DFT results

Crystal	Symmetry	System	Method	Remark	Result	experimental value
orthorhombic Zn3SSe2	Cmc2_1, No. 36	-1.5% (100) biaxial strain	MACE-MPA-0 (machine-learned potential)	-	strain energy per atom 3.490 meV per atom; mean biaxial stress (tension positive) -1.649 GPa	-
orthorhombic SrPbZr2O6	Amm2, No. 38	-	PBEsol	-	ΔEf -2.97 eV per atom	-
cubic Ba2TiRuO6	Fm-3m, No. 225	-	MACE-MPA-0 (machine-learned potential)	without LO-TO splitting	highest optical phonon frequency at Γ 691 cm-1	-
orthorhombic RuCo3PdSi10	Imm2, No. 44	-	r²SCAN	-	mass density 5.426 g/cm³; average nearest-neighbour interatomic distance 2.310 Å; a-axis length 3.799 Å; length of lattice vector b 5.547 Å; c lattice constant 19.32 Å; average of the 8 shortest interatomic distances from the Pd site 2.474 Å	-
orthorhombic Zr2NiAuIn	Cmmm, No. 65	strained +2.4% in shear between [001] and [010]	PBEsol	-	DOS within ~0.2 eV of EF 0.583 states/eV per atom; strain energy per atom 2.432 meV per atom; shear component of the stress tensor 1.768 GPa	-
monoclinic Sr2InNbN4	C2/m, No. 12	-	PBE	-	electron band mass 0.35 m_e	-
cubic MnZn	Pm-3m, No. 221	-	CHGNet 0.3.0 (machine-learned potential)	-	volume 14.0 Å^3/atom	volume 14.47 Å³/atom (diffraction)
α-CoSO4	-	P = 4.5 GPa	PBE	-	volume 10.9 Å^3/atom	CoSO4 (Pnma) at ambient pressure: volume 11.45 Å³/atom (diffraction)
WMo3N4	P-3m1	+3% biaxial strain in the (0001) plane	PET-OMat-S (machine-learned potential)	-	volume 10.6 Å^3/atom	-
hexagonal SiC	P6_3/mmc, No. 194	uniaxial ε_[11-20] = +2%, ε⊥ = 0	LDA	-	lowest zone-centre optic mode frequency (negative when imaginary) 140.9 cm-1	-
MnB2	P6/mmm	-2.4% biaxial strain in the (11-20) plane	r²SCAN	not the ground state	net magnetization 0.87 μB per atom	unstrained MnB2 (AlB2 type, P6/mmm): saturation moment per atom 0.0633 μB
monoclinic ZrPtS2Se2	P2/m, No. 10	-	PBE+D3(BJ)	-	volume 21.3 Å^3/atom	-
hexagonal Si3As3N	P6_3/m, No. 176	+1.5% (0001) biaxial strain	PET-OMat-S+D3(BJ) (machine-learned potential)	-	volume 20.5 Å^3/atom	-
tetragonal Ca4PI5	I4/mmm, No. 139	in the unit cell of Ca4AsI5	PBE+D3(BJ)	-	average nearest-neighbour interatomic distance 2.976 Å; average of the 6 shortest interatomic distances from the P site 2.953 Å	-
tetragonal ordered PbHf0.5Ti0.5O3	P4mm, No. 99	P = 5 GPa	PBE	-	(V − V0)/V0 -4.290 %	-
monoclinic In3Ga2AlP6	Cm, No. 8	+2% uniaxial deformation along [100]	r²SCAN	-	theoretical lowest direct band-gap energy E_dir 1.296 eV	-
orthorhombic ordered Ge0.5Sn0.5O2	Pmmm, No. 47	-	rigid-ion Morse (force field)	-	volume 10.7 Å^3/atom	-
cubic LuYAl2O6	Fm-3m, No. 225	P = 8 GPa	revTPSS	-	theoretical lowest direct band-gap energy E_dir 3.020 eV	-
rock salt RbH	Fm-3m, No. 225	-2% (001) biaxial strain	HSE06	-	theoretical bandgap 3.90 eV	unstrained RbH (Fm-3m): optical gap 4.91 eV (at an unstated temperature, by optical transmission)
orthorhombic ordered Sn0.5Ge0.5Te	Pmc2_1, No. 26	-	rev-vdW-DF2	doubtful: the gap is so narrow that the bands may be crossed or inverted	theoretical lowest direct band-gap energy E_dir 0.404 eV	-
PtPb4	Ccce	-	PBEsol	-	volume 26.8 Å^3/atom	PtPb4 (P4/nbm): volume 26.55 Å³/atom (diffraction)
Co3Ta2Si4	P-3m1	-	PBE	doubtful: it includes the strain energy of another functional's geometry	ΔEf -0.29 eV per atom	-
orthorhombic TiSO5	Pnma, No. 62	+2% uniaxial deformation along [010]	PBEsol	-	theoretical bandgap 2.20 eV	-
cubic Lu2IrNi	Fm-3m, No. 225	-	PBE	-	DOS within ~0.2 eV of EF 0.489 states/eV per atom; average electron speed at the Fermi level 6.405 10⁵ m/s	-